B3PAsSb (Imm2, No. 44)
functional: MACE-MPA-0 (machine-learned potential)
formation energy: 0.07 eV/atom

TiNbN2 (P2/m, No. 10)
functional: PBE
formation energy: -1.38 eV/atom

boron nitride (BN) (P6_3/mmc, No. 194)
functional: LDA
formation energy: -1.76 eV/atom
measured: formation enthalpy -254.4 kJ/mol (hexagonal, 298 K)

TaTi3Si4 (Pmmm, No. 47)
functional: PBE
formation energy: -0.46 eV/atom

TiNiSi (F-43m, No. 216)
functional: revPBE
formation energy: -0.75 eV/atom

Ga2B3N3P2 (Cm, No. 8)
functional: PBE
formation energy: -0.30 eV/atom

CoPt2Ni3 (Cm)
functional: MACE-MPA-0 (machine-learned potential)
formation energy: -0.04 eV/atom

ordered Sn0.5Ge0.5S0.5Se1.5 (P3m1, No. 156)
functional: PET-OMat-S+D3(BJ) (machine-learned potential)
formation energy: -0.29 eV/atom

Er2MnSi2 (C2/m, No. 12)
functional: PBE
formation energy: -0.69 eV/atom

HfGeTi2Se8 (Pmm2)
functional: PBE
remark: doubtful: it includes the strain energy of another functional's geometry
formation energy: -0.82 eV/atom

GeTi3O8 (Pmmm, No. 47)
functional: SevenNet-0 (machine-learned potential)
formation energy: -2.70 eV/atom

In3P2As (Cm, No. 8)
functional: PET-OMat-S+D3(BJ) (machine-learned potential)
formation energy: -0.17 eV/atom

barium carbonate (BaCO3) (P6_3/mmc, No. 194)
functional: LDA
formation energy: -2.47 eV/atom
measured: BaCO3 (Pnma): formation enthalpy -291 kcal/mol (298 K)

Nb3MoS7Se (P3m1, No. 156)
functional: rev-vdW-DF2
remark: doubtful: it includes the strain energy of another functional's geometry
formation energy: -1.09 eV/atom

Au3Cu3Sn5Sb (P3m1, No. 156)
functional: r2SCAN
formation energy: -0.07 eV/atom

ordered Rb0.5K0.5CdF3 (Fm-3m, No. 225)
functional: vdW-DF2
formation energy: -2.76 eV/atom

WSbI (P-6m2, No. 187)
functional: rev-vdW-DF2
formation energy: 0.48 eV/atom

Li3CoAs2O8 (P2_1/c, No. 14)
functional: PBE+U
formation energy: -1.90 eV/atom

TiTaRu4 (F-43m, No. 216)
functional: rSCAN
remark: doubtful: it includes the strain energy of another functional's geometry
formation energy: -0.11 eV/atom

Mg6As3Bi (R-3m, No. 166)
functional: PBEsol
formation energy: -0.35 eV/atom

Li2Mg3As2Te (P4/mmm, No. 123)
functional: LDA
remark: doubtful: it includes the strain energy of another functional's geometry
formation energy: -0.58 eV/atom

ordered AlSb0.8As0.2 (R3m, No. 160)
functional: SevenNet-l3i5 (machine-learned potential)
formation energy: -0.22 eV/atom

MnP2FeO6 (R3, No. 146)
functional: PW91
remark: doubtful: it includes the strain energy of another functional's geometry
formation energy: -1.52 eV/atom

Ag3Sb (Pmmn)
functional: MACE-MPA-0 (machine-learned potential)
formation energy: 0.02 eV/atom
measured: formation enthalpy -0.5199 kJ/mol (powder)

57R-SiC (R3m)
functional: PBE
formation energy: -0.27 eV/atom
measured: SiC (phase not stated): formation enthalpy -65.3 kJ/mol (298 K)

Ta2VC2Si (I4mm, No. 107)
functional: r2SCAN
remark: doubtful: it includes the strain energy of another functional's geometry
formation energy: -0.38 eV/atom

Nb4VN5 (I4/mmm, No. 139)
functional: LDA
remark: doubtful: it includes the strain energy of another functional's geometry
formation energy: -1.38 eV/atom

cubic perovskite lead zirconate, optimized from Pm-3m input geometry
functional: MACE-MPA-0 (machine-learned potential)
formation energy: -2.54 eV/atom

Ba2CaCr10Cd (Immm, No. 71)
functional: PBE
formation energy: 0.65 eV/atom

TiVS2Se2 (P3m1)
functional: PBE
remark: doubtful: it includes the strain energy of another functional's geometry
formation energy: -0.96 eV/atom

Ru3Pt (Imm2, No. 44)
functional: revTPSS
remark: doubtful: it includes the strain energy of another functional's geometry
formation energy: 0.06 eV/atom

PtGe4 (P4/nbm, No. 125)
functional: MACE-MPA-0 (machine-learned potential)
formation energy: -0.09 eV/atom